Calculated properties

- rhombohedral NiCo<sub>4</sub>Fe<sub>5</sub> [No. 166], +1.5% biaxial strain parallel to (0001): PBEsol largest spin moment on one atom 2.716 μB, mean in-plane stress, positive in tension 6.425 GPa
- MnSb2Se4 [C2/m], spins ferromagnetic: optB88-vdW largest spin moment on one atom 4.198 μB
- monoclinic NbTiO<sub>4</sub> [No. 14]: PBE largest spin moment on one atom 0.427 μB
- Re2CoNa2O8 [P-1]: PBE+U largest spin moment on one atom 2.520 μB
- tetragonal Cr<sub>4</sub>ZrSi<sub>2</sub> [No. 136]: PBE largest spin moment on one atom 0.000 μB
- NaYFe6O8 [R-3]: PBE+U largest spin moment on one atom 3.730 μB
- Ti2NbHfO8 [Cmm2]: SCAN largest spin moment on one atom 0.384 μB
- triclinic Co<sub>3</sub>K<sub>4</sub>O<sub>5</sub> [No. 2]: PBE+U largest spin moment on one atom 2.600 μB
- LiVF4 [I41md], +2.4% biaxial strain in the (100) plane: PBE largest spin moment on one atom 1.879 μB
- CuSnO3 [R32]: HSE06+D3(BJ) largest spin moment on one atom 0.652 μB
- tetragonal Cr<sub>2</sub>YRbO<sub>6</sub> [No. 123], -3.6% [100] uniaxial strain: HSEsol largest spin moment on one atom 1.814 μB
- hexagonal ReW<sub>3</sub>Se<sub>8</sub> [No. 187]: HSE06 largest spin moment on one atom 0.763 μB
- monoclinic VP<sub>3</sub>O<sub>9</sub> [No. 9]: r²SCAN largest spin moment on one atom 1.850 μB
- rhombohedral HfNi<sub>3</sub>Rb<sub>2</sub>F<sub>12</sub> [No. 166]: r²SCAN largest spin moment on one atom 1.770 μB
- VO2 [I4/m], at 5 GPa: HSE03 largest spin moment on one atom 0.786 μB
- orthorhombic CrTiO<sub>3</sub>F<sub>2</sub> [No. 63]: PBE+U largest spin moment on one atom 2.550 μB
- tetragonal Mn<sub>2</sub>Ca<sub>2</sub>N [No. 123], -0.5% biaxial strain parallel to (001): PBE (remark: doubtful: differences from other cells or methods may come from unequal k-meshes, smearings or other settings) largest spin moment on one atom 3.242 μB
- trigonal FeCuNaF<sub>6</sub> [No. 150]: PBE+U largest spin moment on one atom 4.410 μB
- tetragonal Ni<sub>3</sub>Sr<sub>3</sub>SbAs<sub>2</sub> [No. 109]: PBE largest spin moment on one atom 0.000 μB
- rhombohedral VBO<sub>3</sub> [No. 167], lattice fixed to that of AlBO<sub>3</sub>: PBEsol (remark: doubtful) largest spin moment on one atom 1.820 μB
- tetragonal V<sub>5</sub>B<sub>2</sub>As [No. 140]: PBE largest spin moment on one atom 0.000 μB
- orthorhombic FeOF [No. 31]: LDA largest spin moment on one atom 3.808 μB; vs measured: FeOF (tetragonal, P42/mnm): ordered moment = 4.8 μB (for Fe, neutron diffraction)
- rhombohedral Co<sub>5</sub>CuO<sub>8</sub> [No. 166]: r²SCAN largest spin moment on one atom 2.510 μB
- α-VSO<sub>5</sub>, magnetic moments reversed on every other (100) plane: PBEsol largest spin moment on one atom 0.964 μB, energy relative to the ferromagnetic start 2.81 meV per V atom
- monoclinic MnCdTe<sub>2</sub> [No. 8], applied [100]–[010] shear of +2.25%: PBEsol largest spin moment on one atom 4.116 μB, energy relative to the unstrained cell 0.651 meV/atom, shear stress 0.293 GPa
- monoclinic PtMn<sub>4</sub>O<sub>5</sub> [No. 10]: r²SCAN largest spin moment on one atom 4.410 μB
- tetragonal Fe<sub>2</sub>Ba<sub>3</sub>O<sub>6</sub> [No. 139]: r²SCAN largest spin moment on one atom 3.880 μB
- RbNiCl3 [P63/mmc]: revPBE largest spin moment on one atom 1.500 μB; vs measured: ordered moment = 1.2 μB (for Ni, neutron diffraction)
- monoclinic Cr<sub>3</sub>Zn<sub>2</sub>SbO<sub>8</sub> [No. 12]: r²SCAN largest spin moment on one atom 2.860 μB
- BaFe2S4 [P6322], +2% uniaxial strain along [11-20]: PBEsol largest spin moment on one atom 2.724 μB, energy relative to the unstrained cell 1.154 meV/atom, uniaxial stress, positive in tension 0.837 GPa
- cubic FeIrMn<sub>6</sub>N<sub>2</sub> [No. 225]: PBE (remark: doubtful) largest spin moment on one atom 2.874 μB
- Ba3Fe2WO9 [P63mc]: r²SCAN largest spin moment on one atom 4.000 μB